DFT results

Compound & Space group & Functional & Remark & Calculated band gap [eV] & measured \\
\hline
ZnInAsTe & R3m & HSE06 hybrid DFT & - & 0.9 & - \\
chalcopyrite CdSb2Si & - & HSE06 hybrid DFT & - & 0.9 & - \\
RbGdW2O8 (rubidium gadolinium tungsten oxide) & C2/c, #15 & r2SCAN+U & - & 4.2 & - \\
Nb2O24P6SnZr & R3, #146 & r2SCANh & - & 4.5 & - \\
AlAsGaP & R3m, #160 & HSE06 hybrid DFT & - & 2.1 & - \\
Cd3TeO6 & P21/c & DD-RSH-CAM with spin-orbit coupling & - & 3.5 & - \\
F8H2Na2Pt & C2/m, #12 & DD-r2SCANH with spin-orbit coupling & - & 8.1 & - \\
Ga7OsTa8F48 (gallium osmium tantalum fluoride) & P1, #1 & HSE06 hybrid DFT & - & 2.9 & - \\
B1 InN & - & r2SCAN meta-GGA & - & 0.4 & InN (wurtzite, P63mc): band gap 0.67 eV (300 K) \\
BaAg2O2 (barium silver oxide) & I41/amd, #141 & HSE06 hybrid DFT & - & 3.1 & - \\
Bi7Ga16PS32 & I4, #79 & r2SCANh & - & 3.2 & - \\
Cu2HgSnTe2Se2 & C2 & HSE06 hybrid DFT & - & 0.4 & - \\
SrSnO3 (strontium tin oxide) & P63/mmc, #194 & HSE06 hybrid DFT & - & 2.9 & SrSnO3 (orthorhombic perovskite, Pnma): band gap 4.27 eV (indirect) \\
BaS2 & C2/c & HSE06 hybrid DFT & - & 2.7 & BaS2 (C2/c): band gap 2.72 eV (nanostructure, diffuse reflectance) \\
delafossite AgLuO2 & - & r2SCAN meta-GGA & - & 2.5 & - \\
BF13Sn5 & P21/c, #14 & HSE06 hybrid DFT & - & 4.9 & - \\
Al16Cu16S15Se16Te & C2, #5 & r2SCANh & - & 2.5 & - \\
Pb8CrTi7O24 & Pm-3m & HSE06 hybrid DFT & - & 1.3 & - \\
CuNbO3 (copper niobium oxide) & Cmcm, #63 & HSE06 hybrid DFT & - & 1.3 & CuNbO3 (C2/m): band gap 2.0 eV \\
Al8In8O32SnZn7 & Fmm2, #42 & r2SCANh & - & 1.7 & - \\
PtGa15Sn8O32 (platinum gallium tin oxide) & P1, #1 & HSE06 hybrid DFT & - & 1.6 & - \\
Cu16Zn8Sn7CS32 & Cm & r2SCANh & - & 1.2 & - \\
SrHo2Al2O7 & I4/mmm & HSE06 hybrid DFT & 4f levels left out & 5.6 & - \\
Al2S3 & R-3m & HSE06 hybrid DFT & - & 2.0 & Al2S3 (wurtzite): band gap 4.1 eV (298 K) \\
BeCN2 & I-4m2, #119 & DD-RSH-CAM & - & 6.5 & - \\
LiO4PRb2 & Cmc21, #36 & HSE06 hybrid DFT & - & 6.3 & - \\
RbCu2TaTe4 (rubidium copper tantalum telluride) & Ama2, #40 & r2SCAN meta-GGA & - & 1.4 & - \\
KZnP (potassium zinc phosphide) & P63/mmc, #194 & r2SCAN+rVV10 & - & 1.4 & - \\
Sc3Cu2Ga intermetallic & P4/mmm, #123 & r2SCAN meta-GGA & - & 0.0 & - \\
CaLaAlO4 (calcium lanthanum aluminum oxide) & I4mm, #107 & HSE06 hybrid DFT & - & 4.5 & - \\
BaCa2V2O8 (barium calcium vanadium oxide) & R-3, #148 & r2SCAN meta-GGA & - & 4.2 & - \\
AgCd2GaS4 (silver cadmium gallium sulfide) & I-42m, #121 & DD-r2SCANH with spin-orbit coupling & - & 2.5 & AgCd2GaS4 (Pmn21): band gap 2.15 eV (300 K) \\